Simulation summary

We ran LDA on indium gallium aluminum phosphide (InGaAl2P4) in P3m1 and found that its theoretical direct gap Eg,dir is 1.110 eV.

When a 2D form of iron nickel oxide (FeNiO4) is calculated with PBEsol, the electron work function is 7.30 eV.

We ran WC on lead tantalum telluride (PbTaTe3) in P63/mmc and found that its theoretical band gap is 0.00 eV.

When ordered Sc0.8Al0.2N in R-3m (+3% (0001) biaxial strain) is calculated with PBE (remark: doubtful: the gap is so narrow that the bands may be crossed or inverted), the theoretical band gap is 0.12 eV.

When delta′-NNb is calculated with SCAN (remark: doubtful), the mean carrier speed at the Fermi energy is 4.589 10⁵ m/s.

When HfSnSi2O8 in I-4m2 is calculated with HSE06@PBE, the theoretical band gap is 4.77 eV.

We ran CHGNet 0.3.0 (machine-learned potential) on delafossite CoO2Pd (ε = -4.5% along [1-100], all other strain components zero) and found that its strain-induced change in total energy is 16.03 meV/atom and its uniaxial tensile stress (negative in compression) is -10.99 GPa.

Experimentally, unstrained MoP (P-6m2) has a volume of 14.35 Å³/atom (diffraction). When molybdenum phosphide (MoP) in P-6m2 (uniaxial [11-20] strain of +2.4%) is calculated with PBE, the cell volume per atom is 14.7 Å3/atom.

We ran HSE06 on Rb2ThF6 in P-62m (on the lattice of K2ThF6) and found that its theoretical band gap is 9.11 eV.

When O6Si2Ti in C222 (4 GPa) is calculated with PBE, the a is 5.138 Å, the length of lattice vector b is 9.357 Å, the unit cell dimension c is 5.829 Å, the calculated density is 2.370 g/cm^3 and the average nearest-neighbor distance ⟨dNN⟩ is 1.645 Å.

When ReS3TeW in P3m1 is calculated with PBE+D3(BJ), the elastic stiffness constant C33 is 68.11 GPa, the elastic stiffness constant C44 is 18.16 GPa and the isotropic Poisson ratio (VRH) is 0.227.

When ZnMnTe2 in R3m is calculated with PBE (remark: not the ground state), the E_f is -0.27 eV per atom.

When cubic perovskite BaO3Ti (uniaxial [110] strain of +1.5%) is calculated with PET-OMAD-S+D3(BJ) (machine-learned potential), the strain-induced change in total energy is 2.501 meV/atom and the uniaxial tensile stress (negative in compression) is 4.299 GPa.

We ran B3LYP on strontium titanium tin oxide (Sr2TiSnO6) in I4/m and found that its theoretical band gap is 4.66 eV.

We ran PBEsol on cadmium calcium fluoride (CdCaF4) in Cmmm (remark: doubtful) and found that its hole effective mass (harmonic mean over directions) is 2.338 m₀.

We ran LDA on cesium manganese phosphide (CsMnP) in P4/nmm (in the ferromagnetic phase) and found that its magnetic moment is 0.52 μB/atom.

When rosiaite (O6PbSb2) (+1.5% equibiaxial strain in (11-20), other strain components zero) is calculated with r2SCAN0, the theoretical direct gap Eg,dir is 4.655 eV.

When Ge11Si in Cm is calculated with GFN1-xTB (tight binding), the cell volume per atom is 24.2 Å3/atom.

When CNTiV in R3m (ε = +2.4% along [0001], all other strain components zero) is calculated with PBE, the theoretical band gap is 0.00 eV.

We ran PBE on the Na-Y-Zn-In compound NaY2Zn8In in Pmm2 and found that its E_f is -0.22 eV per atom.

Measurements on unstrained Na3SbS4 (P-421c) find a volume of 23.39 Å³/atom (diffraction). We ran MACE-MPA-0+D3(BJ) (machine-learned potential) on Na3SbS4 in I-43m (+2% uniaxial strain along [111]) and found that its cell volume per atom is 22.3 Å3/atom.

We ran LDA on TiTaAl6 in Cmmm (+1.5% biaxial strain in the (001) plane) and found that its a is 5.435 Å, its length of lattice vector b is 8.615 Å, its unit cell dimension c is 5.338 Å, its calculated density is 5.192 g/cm^3, its average nearest-neighbor distance ⟨dNN⟩ is 2.664 Å and its shortest Ta–neighbor distance in the first coordination shell is 2.669 Å.

We ran LDA (VWN) on B1 MnO (remark: not the ground state) and found that its magnetic moment is 2.31 μB/atom.

When vanadium nickel silicide (VNi3Si8) in Cmmm is calculated with RPBE, the E_f is -0.15 eV per atom.